Computed values

Compound & Space group & Functional & Remark & Result & measured \\
\hline
tetragonal ErCr$_4$Al$_8$ & I4/mmm & r²SCAN & 4f moments left out & net magnetization 0.00 μB per atom & - \\
cubic In$_3$AlSb$_4$ & P$\bar{4}$3m & r²SCAN+rVV10 & - & calculated density 5.37 g cm⁻³; decomposition energy ΔE$_d$ (compound minus competing phases) 6 meV per atom; cohesive energy 3.06 eV per atom & - \\
CoGa2 & I4/mcm & r²SCAN+rVV10 & - & formation energy -0.12 eV per atom & - \\
orthorhombic NiTeO$_3$ (nickel tellurite) & Pnma & HSEsol & - & largest atomic magnetic moment 1.69 μ_B; spontaneous magnetization 0.00 T; E(lowest non-FM order) − E(FM) -26 meV per magnetic atom & ordered moment = 1.88 μB (for Ni, along b, 2.5 K, neutron powder diffraction) \\
cubic antiperovskite Ba$_3$AsN & - & r²SCAN & - & G-modulus 29 GPa; elastic modulus 71 GPa & - \\
cubic Ti$_6$IrGa (111) & Pm$\bar{3}$ & r²SCAN & - & work function φ 3.58 eV & - \\
orthorhombic VTe$_3$ & Cmcm & r²SCAN+rVV10 & - & net magnetization 0.00 μB per atom & - \\
orthorhombic Ca$_2$Nb$_2$O$_7$ (calcium pyroniobate) & Cmcm & r²SCAN & - & formation energy -3.15 eV per atom & Ca2Nb2O7 (P21): formation enthalpy = -3346 kJ/mol (298.15 K) \\
tetragonal NaZn$_2$GaSe$_4$ & I$\bar{4}$2m & HSE06 & - & computed min. direct gap 2.43 eV; bandgap calculated with spin–orbit coupling (SOC) 2.33 eV & - \\
hexagonal ThIr$_3$Ga$_2$ & P6/mmm & r²SCAN & - & G-modulus 105 GPa; elastic modulus 270 GPa & - \\
Ca4Al2Si2O11 & C2 & HSE06 & - & computed band-gap energy 6.57 eV & - \\
monoclinic ZnRuO$_4$ & P2/c & r²SCAN & - & largest atomic magnetic moment 0.80 μ_B; spontaneous magnetization 0.00 T; E(lowest non-FM order) − E(FM) -47 meV per magnetic atom & - \\